Simulation summary

formula & space group & system & expt. & theory & remark & IP [eV] \\
\hline
Ag$_2$Se(100) slab & Cmcm & slab thickness = 9.0 Å & - & HSE06@PBE & - & 5.96 \\
GeAsSe & - & neutral selenium-on-germanium antisite (site 1 of 2) in a sheet, supercell size: 24 atoms & - & GGA-PBE & doubtful & 5.01 \\
GaAl2As3 & - & (100) film, about 8 Å thick ({110} on the underlying cubic axes) & - & HSE06@PBE & - & 5.64 \\
Ge$_2$N$_2$O(010) slab & Cmc2$_1$ & slab thickness = 11.6 Å & - & HSE06@PBE & - & 7.51 \\
Bi$_2$InSb$_3$Te$_9$ & Cm & ultrathin sheet, 1 monolayer & - & PBE+D3(BJ) & doubtful & 5.11 \\
CdTeMoO$_6$ & P$\bar{4}$2$_1$m & ultrathin sheet, 1 monolayer & - & LDA & - & 8.18 \\
HfTa$_2$O$_6$(11$\bar{2}$0) slab & P$\bar{3}$m1 & slab thickness = 7.2 Å & - & GGA-PBEsol & - & 4.25 \\
Na$_6$SbBi(11$\bar{2}$0) slab & P$\bar{6}$m2 & slab thickness = 5.4 Å & - & GGA-PBE & - & 2.96 \\
ordered GeS$_{0.5}$Se$_{0.5}$ & Pmc2$_1$ & ultrathin sheet, 1 monolayer & GeS0.5Se0.5 (alloy, Pnma): ionisation energy = 5.6 eV (XPS) & LDA & - & 5.02 \\
BiSb$_3$Se$_4$Te$_2$ & - & ultrathin sheet & - & HSE & - & 5.84 \\
zinc-blende CuCl(110) slab & - & slab thickness = 5.6 Å & - & GGA-PBE & - & 5.30 \\
ordered W$_{0.5}$Mo$_{0.5}$SSe & - & ultrathin sheet & - & r2SCAN+rVV10 & doubtful & 6.13 \\